Crystal; Symmetry; Case; Functional; Remark; Result; expt.
PdCo3Fe4; Im-3m; neutral Co vacancy (V_Co), 32-atom cell; LDA; -; "mean radial shift ⟨Δr⟩ of the defect's first neighbours (negative if inward) -0.127 Å; largest displacement magnitude among host-lattice atoms 0.127 Å"; -
Sn3Ge; P-4m2; -; GFN1-xTB (tight binding); -; volume 31 Å³ per atom; -
GaAlAsP; I212121; -; PET-OMat-S (machine-learned potential); -; B_0 70 GPa; -
Cd6Te5Se; P31m; (10-10) facet, 13.9 Å film; PBE; -; E_vac − E_VBM 5.4 eV; -
MnCdS2; R3m; -; revPBE; -; largest local magnetic moment (spin contribution) 4.554 μB; -
FeBiLaScO6; R3; -; MACE-MPA-0 (machine-learned potential); not the ground state; elastic Debye temperature θ_D 390.8 K; -
BaSr3Pb4; Cm; -; PBE; -; "density of electronic states g(E) within roughly 0.4 eV on either side of the Fermi level 0.474 states/eV per atom; ΔH_mix relative to BaPb (Cmcm) and SrPb (Cmcm) 5.458 meV atom⁻¹"; -
AlGaInAs3; Imm2; (010) facet, 8.2 Å film; HSE06@PBE; -; E_vac − E_VBM 5.4 eV; -
ZrWAlC; P-6m2; Ta substituting for Zr, 1 in 8; r2SCAN; -; density of electronic states g(E) within roughly 0.4 eV on either side of the Fermi level 0.468 states/eV per atom; -
InAl2Sc3N6; Cm; -; PET-OMat-S (machine-learned potential); -; "v_t (polycrystal) 5.087 km/s; elastic Debye temperature θ_D 758.0 K"; -
1T-PtSSe; -; isolated sheet, 2 layers; LDA; doubtful; E_vac − E_VBM 4.6 eV; -
hcp Y; P63/mmc; (10-11) facet, 13.6 Å film; WC; doubtful: it includes the strain energy of another functional's geometry; surface formation energy 1.1 J m-2; -
4Hb-TaSe2; -; isolated sheet, 4 layers; LDA; doubtful; vacuum work function 5.7 eV; -
SbBiSeTe2; R3m; isolated sheet, 1 layer; PBE+D3(BJ); -; theoretical bandgap energy 0.8 eV; -
BiNb2TaO10; Amm2; Mo dopant on a Nb site (Mo_Nb) (site 1 of 2), 1 in 4; PBE; -; "net magnetic moment of the simulation cell (spin only) 1 μB; largest local magnetic moment (spin contribution) 0.136 μB"; -
SnGeSe2; Pmc21; -; rev-vdW-DF2; -; volume 25 Å³ per atom; -
Ni2Pt2Fe3Mn; Pmmm; Cu dopant on a Pt site (Cu_Pt), 1 in 8; PBEsol; -; "density of electronic states g(E) within roughly 0.4 eV on either side of the Fermi level 1.118 states/eV per atom; DOS spin polarization near E_F -29.87 %; net magnetic moment of the simulation cell (spin only) 52.14 μB; largest local magnetic moment (spin contribution) 2.917 μB"; -
In8Ga4PNSb10; P3m1; -; r2SCAN; doubtful: the cell and its end members may not have kept one structure; ΔH_mix relative to In4Ga2PSb5 (P3m1) and In4Ga2NSb5 (P3m1) 1.691 meV atom⁻¹; -
Ga4SbP3; P-43m; -; PBEsol; -; theoretical bandgap energy 0.3 eV; -
WC-type MoP; -; (11-20) facet, 14.6 Å film; PBE; -; density of electronic states g(E) within roughly 0.2 eV on either side of the Fermi level 0.713 states/eV per atom; -
Si2ZrTiO8; Pmm2; -; PBE; -; volume 16 Å³ per atom; -
Co2CuNaO4; P-1; -; revPBE; doubtful; electron band mass 0.91 m_e; -
portlandite (CaH2O2); -; isolated sheet, 2 layers; PBE+D3(BJ); -; E_vac − E_VBM 4.8 eV; -
YLaO3; P3m1; (11-20) facet, 7.6 Å film; r2SCAN; -; E_vac − E_CBM 1.0 eV; -
Cd4Hg4Se4Te3S; Imm2; -; PBE; -; theoretical bandgap energy 0.0 eV; -
ReMoS2Se2; P1; neutral native S interstitial (S_i), 24-atom cell; PBE+D3(BJ); doubtful: the cells may differ in a second way, such as a distortion that only some of them made, so their differences needn't come from the stated change; density of electronic states g(E) within roughly 0.4 eV on either side of the Fermi level 0.317 states/eV per atom; -
WSSe; R3m; isolated sheet, 3 layers; PBE+D3(BJ); -; theoretical bandgap energy 0.3 eV; WSSe (R3m): optical gap = 1.84 eV (film, 1 layer, photoluminescence band centre)
Au5Sr; P6/mmm; -; PBEsol; -; "unit-cell parameter a 5.597 Å; unit-cell parameter c 4.574 Å"; a = 5.627, c = 4.616 Å (diffraction)
In3AsSb2; Cm; Si dopant on a Sb site (Si_Sb), under +2.25% of biaxial strain in the (001) plane, 1 in 10; PBEsol; -; substitution energy E_sub 1.1 eV; -
Mo3WTa2C3N3; P31m; -; PET-OMat-S (machine-learned potential); -; "C44 162.1 GPa; highest zone-center phonon frequency of the computed cell 690.9 1/cm; Poisson's ratio from the Hill-averaged bulk and shear moduli 0.288; polycrystalline longitudinal sound velocity 6.720 km/s; v_t (polycrystal) 3.665 km/s; elastic Debye temperature θ_D 557.3 K"; -
TaNbTiSi6; P2; In substituting for Si (next to 1 Nb, 5 Si, 1 Ta and 3 Ti), 1 in 24; PBE; -; density of electronic states g(E) within roughly 0.4 eV on either side of the Fermi level 0.293 states/eV per atom; -
Mo3W2Si3; C2/c; Bi dopant on a Si site (Bi_Si) (next to 4 Mo, 2 Si and 4 W), 1 in 12; r2SCAN; -; substitution energy E_sub 5.9 eV; -